First-principles data

Cu₂CoRhAl₇ in C2 | PBEsol | cell volume per atom 13.7 Å^3/atom
PtGe₂ in Fm-3m, (311) facet, slab thickness = 9.0 Å | BLYP | density of states within about 0.2 eV of the Fermi energy 0.413 states/eV per atom
B2 PdAl, Hf substituting for Pd (Hf_Pd), 3.7% Hf-doped | HSE06 | density of states within about 0.4 eV of the Fermi energy 0.281 states/eV per atom
LaPtBi in P6₃mc, (11-20) facet, slab thickness = 7.1 Å | r2SCAN | ionization energy 3.72 eV
SrTl2SnCl6 in R3, In substituting for Tl (site 2 of 2), 1 in 8 | HSE06 | calculated maximum bandgap in the neighbourhood of the Fermi energy 4.101 eV | calculated energy separation between the highest filled and lowest empty states 4.101 eV
CaPd₄Au₈ in C2/m, neutral vacant Au site (Va_Au) (10-fold site), 26-atom simulation cell, with respect to the elemental phases | HSE06 (remark: doubtful: it includes the strain energy of another functional's geometry) | ΔEf 1.06 eV
Ti₂Mo₂Ru in I4/mmm, (110) facet, slab thickness = 6.5 Å | r2SCAN+D3(BJ)-ATM | workfunction 4.53 eV
SrAgP in P6₃/mmc | vdW-DF-cx | calculated maximum bandgap in the neighbourhood of the Fermi energy 0.278 eV | calculated energy separation between the highest filled and lowest empty states 0.278 eV
AgBO₂ in C2/m, neutral Ag self-interstitial (Agᵢ), 32-atom simulation cell, with respect to the elemental phases | HSE06 (remark: doubtful: it includes the strain energy of another functional's geometry) | ΔEf 2.86 eV
zircon-type ZrSiO₄, Li substituting for Zr (Li_Zr), 1/6 substitution | r2SCAN | calculated maximum bandgap in the neighbourhood of the Fermi energy 4.758 eV | calculated energy separation between the highest filled and lowest empty states 0.000 eV; vs measured: undoped ZrSiO4 (I41/amd): band gap = 7.1 eV (estimate from synchrotron-excited luminescence spectra)
TaPO₅ in P4/nmm, neutral O self-interstitial (Oᵢ), 28-atom simulation cell, with respect to the elemental phases | HSE06 (remark: doubtful: it includes the strain energy of another functional's geometry) | ΔEf 2.04 eV
Ta₂WGe₃Si₃ in C2, (001) facet, slab thickness = 6.6 Å | optB88-vdW | density of states within about 0.2 eV of the Fermi energy 0.699 states/eV per atom
BaPt₄As₆ in C2/c, Si substituting for As (Si_As) (site 1 of 3), 8.33% Si-doped | r2SCAN | unit cell dimension a 8.751 Å | lattice parameter b 8.361 Å | c-axis length 12.05 Å | average bond length at the dopant site (4 nearest neighbors) 2.442 Å | relative change in mean atomic volume -0.413 %
beta-Si3N4 in P63/m, Rh substituting for Si, 1 in 18 | HISS (remark: doubtful) | calculated maximum bandgap in the neighbourhood of the Fermi energy 2.400 eV; vs measured: undoped Si3N4 (amorphous): band gap = 5.0 eV (stoichiometric)
RhPd₅ in Cmmm, (100) facet, slab thickness = 7.7 Å | HISS (remark: doubtful) | density of states within about 0.2 eV of the Fermi energy 0.933 states/eV per atom
Sn5Ge10Si in P3m1, neutral Sn interstitial, 48-atom cell, from the pure elements | optB88-vdW (remark: doubtful: it includes the strain energy of another functional's geometry) | ΔEf 1.16 eV